DFT results

| formula | space group | system | measured | functional | remark | computed lowest direct band-gap energy E_dir [eV] |
|---|---|---|---|---|---|---|
| Bi6 Se1 Te5 | #156 | +2% uniaxial strain along [1-100], other dimensions held | - | HSE06@PBE | doubtful: the gap is so narrow that the bands may be crossed or inverted | 0.152 |
| β-InSe | #194 | at 1.5 GPa | InSe (P63/mmc) at ambient pressure: band gap = 1.34 eV (12 K, photoluminescence) | LAK | - | 1.319 |
| In1 Na1 S2 | #166 | on the lattice of NaBiS2 | - | DFT-PBEsol | - | 1.439 |
| ordered Sn0.75Ge0.25O2 | #121 | at 5 GPa | - | DFT (LDA) | - | 1.139 |
| wurtzite ZnS | #186 | - | band gap = 3.91 eV (2H, 2 K, gap at Gamma) | DFT-PBEsol | - | 2.155 |
| Hf1 O4 Sn1 | #65 | -1.5% uniaxial strain along [010] | - | GW (G0W0 from PBEsol) | - | 3.778 |
| Bi1 Ca4 I5 | #139 | - | - | PBE+D3(BJ) | - | 1.669 |
| ordered Hf0.75Zr0.25S1.5Se0.5 | #6 | +3% biaxial strain in the (001) plane | - | r2SCAN+rVV10 | - | 1.055 |
| ordered In0.25Ga0.5Al0.25As | #8 | - | - | GW (G0W0 from PBE) | - | 0.939 |
| H6 Os1 Sr2 | #225 | - | - | DFT-PBE | - | 2.473 |
| Al1 La1 O3 | #140 | +3% biaxial strain in the (001) plane, other dimensions held | unstrained Al1 La1 O3 (R-3c): band gap = 5.6 eV (single crystal, optical measurement) | PBE0@PBE | - | 6.180 |
| S2 Sn1 | #227 | +2% uniaxial strain along [110] | unstrained S2 Sn1 (CdI2 type, P-3m1): smallest direct gap = 2.88 eV (single crystal, forbidden direct transitions, optical absorption) | AM05 | - | 1.190 |
| HgGeBr5Cl | - | sheet | - | DFT-PBEsol | - | 1.517 |
| Cr2 S3 | #148 | +2.4% uniaxial strain along [0001] | unstrained Cr2 S3 (R-3): band gap = 0.98 eV (powder, UV-Vis absorption) | DFT-r2SCAN | - | 0.759 |
| Mo1 Se4 Zr1 | #187 | - | - | GFN1-xTB (tight binding) | doubtful: it relaxed to a cell whose proportions differ from the given one's by over 8% | 0.368 |
| Br2 H2 K2 Sr1 | #123 | - | - | PBEsol+D3 | - | 2.771 |